B3LYP run on K2S (space group Fm-3m) finished: lattice parameter a = 7.497 angstrom [lab value: a = 7.406 Å (anti-fluorite, 298 K)]
vdW-DF3-opt2 run on Sn4As3 (space group #166) (remark: the same as without the splitting, since it is a metal in vdW-DF3-opt2) finished: highest vibrational frequency at Γ including longitudinal-transverse optical splitting = 164 1/cm
LAK run on Ba4Ag3Ge20 (space group #223) finished: E_form = -0.20 eV/atom
rVV10 run on LaSbS2Br2 (space group #14) finished: theoretical smallest direct gap = 2.04 eV
AM05 run on half-Heusler HoNiSb finished: cell volume per atom = 20.2 Å³ per atom [lab value: volume = 20.46 Å³/atom (diffraction)]
HSE06+D3 run on gamma-titanium monoaluminide finished: E_form = -0.49 eV/atom [lab value: formation enthalpy = -72.7 kJ/mol, or -0.377 eV per atom]
HSEsol run on SmNbO4 (space group C2/c) finished: cell volume per atom = 12.5 Å³ per atom
revPBE run on BaLa2In2S7 (space group #55) finished: lattice parameter a = 11.852 angstrom, b = 12.680 angstrom, lattice parameter c = 4.123 angstrom